When wurtzite-derived ZnTiN₂ is calculated with DFT-r2SCAN, the compression modulus is 171 GPa. We ran G0W0 from r2SCAN on As1 O4 P1 [R3] (gap: G0W0) and found that its theoretical smallest direct gap from G₀W₀, neglecting the electron–hole interaction is 7.12 eV. When Ca2HBr2F [P-4m2] is calculated with DFT-r2SCAN, the net magnetic moment μ is 0.00 Bohr magnetons per atom. When Li1 Os1 Pt1 [P3m1] is calculated with DFT-r2SCAN, the theoretical band gap Eg is 0.00 eV. We ran r2SCAN+U on LiCoSiO4 [Imma] and found that its density is 4.36 g cm⁻³ and its energy relative to the most stable decomposition products is 20 meV atom⁻¹. We ran phonons at Γ and the response to a field (r2SCAN) on In2 Mg1 O6 Sn1 [R3] (temperature: 300, bands: hse06, carriers: electrons, doping: 19) and found that its relative permittivity εr (static, AMSET input) is 11.3 and its effective PO phonon energy ħω_PO is 69 meV. When Ge1 O6 Te1 Zn1 [P4₂nm] (temperature: 300, grain: 20) is calculated with Boltzmann equation in PET-MAD, on a structure that the potential relaxed and DFT didn't, the direction-averaged lattice thermal conductivity at 300 K from the phonon BTE with a machine-learning interatomic potential is 15.21 W/m·K, the κL along the highest-κL direction (BTE, MLIP, 300 K) is 16.45 W/m·K, the Boltzmann-transport lattice thermal conductivity κl along the poorest-conducting direction at 300 K from a machine-learned force field is 14.58 W/m·K, the ratio of κL along the most conductive direction to that along the least conductive at 300 K (Boltzmann transport, ML interatomic potential) is 1.13, the direction-averaged LTC in the isotopically pure limit at 300 K (MLP-based phonon BTE) is 15.61 W/m·K and the average fractional linewidth Γ/ω at T = 300 K from the phonon BTE with an ML potential is 1.23 %. When CH₂O₂F₂·HF [P1̄] is calculated with BSE on r2SCAN, the C K-edge XLD is 31.90 Mb and the E_CBM − E_peak for the first C K-edge XANES peak (BSE) is 4.7 eV. In the lab, CuS (P63/mmc) shows a plasma energy of 4.5 eV (nanostructure, Drude fit). When CuS [F-43m] is calculated with r2SCAN, from the Fermi surface, the average plasma frequency is 5.91 eV. When Cu1 Ir1 Li1 Rh1 Sn2 Zr2 [R3m] (temperature: 600, bands: hse06, carriers: holes, doping: 19) is calculated with strained cells' stresses (r2SCAN+rVV10), the longitudinal modulus used as AMSET input is 224 GPa. We ran DFT-r2SCAN on Ag2MgSiTe4 [I-4] (temperature: 300) and found that its lattice contribution to the c-axis thermal conductivity at 300 K from Boltzmann transport theory at the r2SCAN level is 0.98 W/m·K. When a (411)-oriented C16 P1 Si15 surface [I4̄3m] is calculated with DFT-r2SCAN, the specific surface energy is 3.43 J/m². When I3 Li6 Ta1 Te4 [R3] is calculated with DFT-r2SCAN, the formation energy from the elements is -1.02 eV per atom. We ran r2SCAN+rVV10 on ZrSn2Se4 [C2/m] and found that its r2SCAN Boltzmann-transport lattice thermal conductivity κl along the best-conducting direction at 300 K is 3.45 W/m·K. When Al1 C3 N1 Si3 [P3m1] is calculated with DFT-r2SCAN, the compression modulus is 222 GPa. When the (111) surface of Ca3WN3 [Cmcm] is calculated with DFT-r2SCAN, the specific surface energy is 1.09 J/m². We ran PBEsol, with HSE06's band energies on Al1 Cu1 Mg2 Se4 [I4̄2m] and found that its weighted electron mobility μ(m*_DOS/me)^(3/2) is 43 cm²/(V s) and its electron mobility along the c axis is 550 cm²/(V s). We ran DFT-r2SCAN on a (111)-oriented Be2 Co1 Fe1 surface [I4/mmm] and found that its specific surface energy is 2.55 J/m². When Bi2 F9 O6 Y5 [Pc] (temperature: 300) is calculated with DFT-HSE06, the lattice thermal conductivity along the c axis at 300 K (BTE, HSE06) is 1.72 W/m·K. When SrSe3 [P4/n] is calculated with r2SCAN+rVV10, the net magnetic moment μ is 0.00 Bohr magnetons per atom. When H4 Ni1 Sc3 [P4/mmm] is calculated with DFT-r2SCAN, the net magnetic moment μ is 0.00 Bohr magnetons per atom. In the lab, B1 La1 S3 (Pna21) shows a band gap of 3.18 eV. We ran DFT-r2SCAN on B1 La1 S3 [Pna2₁] and found that its theoretical band gap Eg is 2.78 eV. When AgAuSiSe3 [Cc] (temperature: 600, bands: hse06, carriers: electrons, doping: 19) is calculated with perturbation theory (r2SCAN), the electronic relative permittivity εel provided to AMSET is 7.3. We ran HSEsol on Ge1 O3 Ra1 [P6₃/mmc] and found that its theoretical smallest direct gap is 5.38 eV, its density is 8.02 g cm⁻³ and its energy relative to the most stable decomposition products is 90 meV atom⁻¹.